DFT results

With DFT (PBEsol), we obtain for GdAgOSe (I41md) an atomic volume of 19.0 Å³ per atom.

Experiment gives ZrH (P42/mmc) at ambient pressure a volume of 13.01 Å³/atom (diffraction). With DFT (LDA), we obtain for gamma-zirconium monohydride (under 6 GPa) an atomic volume of 11.9 Å³ per atom.

With MACE-MPA-0 (machine-learned potential), we obtain for Co4 Ga1 Mn2 Si1 (R-3m, #166) an atomic volume of 11.4 Å³ per atom.

Calculations on Ge3C (P-4m2) (+1.2% biaxial strain in the (110) plane) with DFT (PBEsol) yield an atomic volume of 17.1 Å³ per atom.

With DFT (PBE), we obtain for W4Hf3Si5 (Cm) an atomic volume of 16.8 Å³ per atom.

As measured, Al (Fm-3m) has a volume of 16.41 Å³/atom (diffraction). Calculations on bcc aluminium with MACE-MPA-0 (machine-learned potential) yield an atomic volume of 16.8 Å³ per atom.

Calculations on Ge2 Pd1 Ru1 (Pmn2₁, #31) (+1.5% biaxial strain parallel to (100)) with DFT (r2SCAN) yield an atomic volume of 15.5 Å³ per atom.

With PET-OMat-S (machine-learned potential), we obtain for Co1 Fe1 Mn1 Pt1 (Pmmm, #47) (-0.5% biaxial strain parallel to (100)) an atomic volume of 11.5 Å³ per atom.

Calculations on Al2 Ga1 Sb3 (P3m1, #156) (uniaxially strained by -2.4% along [0001]) with DFT (PBE) yield an atomic volume of 29.7 Å³ per atom.

With PET-OMat-S (machine-learned potential), we obtain for rock-salt AlP (Fm-3m) an atomic volume of 16.2 Å³ per atom.

Calculations on ordered Sn₀.₂₅Ge₀.₅Si₀.₂₅O₂ (Cmmm, #65) (uniaxially strained by -0.5% along [100]) with MACE-MPA-0 (machine-learned potential) yield an atomic volume of 9.9 Å³ per atom.

Calculations on ordered PtS₀.₇₅Se₁.₂₅ (P3m1, #156) (+1.2% biaxial strain parallel to (0001)) with r2SCAN+D3(BJ) yield an atomic volume of 20.1 Å³ per atom.

With DFT (PBEsol), we obtain for C2 Mo1 Si1 (P3m1, #156) (under 8 GPa) an atomic volume of 11.0 Å³ per atom.

Calculations on ThLa (Pm-3m) with DFT (r2SCAN) yield an atomic volume of 34.2 Å³ per atom.

When unstrained LiNbO3 (R3c) is measured, the volume is 10.63 Å³/atom (293 K, diffraction). With DFT (LDA), we obtain for ferroelectric LiNbO3 (R3c) (-3% biaxial strain in the (0001) plane) an atomic volume of 9.8 Å³ per atom.

With PET-OMAD-S (machine-learned potential), we obtain for ordered W₀.₅Mo₀.₅Al₅ (P312, #149) an atomic volume of 15.1 Å³ per atom.

In the lab, unstrained Ba3PbO (Pm-3m) shows a volume of 32.54 Å³/atom (diffraction). With PBE+D3(BJ), we obtain for inverse perovskite Ba₃PbO (Pm-3m, #221) (-0.8% biaxial strain parallel to (001)) an atomic volume of 32.2 Å³ per atom.

With DFT (r2SCAN), we obtain for Ag1 Li1 Nb1 Zr1 (Pmm2, #25) an atomic volume of 18.1 Å³ per atom.

Calculations on Cd1 Pb1 S1 Se1 (P3m1, #156) with PET-MAD-S 1.6 (machine-learned potential) yield an atomic volume of 24.9 Å³ per atom.

Calculations on Ga1 Lu3 N4 (Pm-3m, #221) with MACE-MPA-0 (machine-learned potential) yield an atomic volume of 12.6 Å³ per atom.

Calculations on Pt1 Si4 Ti3 (Pm, #6) with DFT (PBE) yield an atomic volume of 15.0 Å³ per atom.

With MACE-MPA-0 (machine-learned potential), we obtain for AlTaS4 (Cmmm) (+1% uniaxial strain along [100]) an atomic volume of 20.9 Å³ per atom.

Calculations on TiNbSi2 (Immm) with DFT (r2SCAN) yield an atomic volume of 15.1 Å³ per atom.

With DFT (r2SCAN), we obtain for Cr3Ge (Pm-3m) an atomic volume of 12.0 Å³ per atom.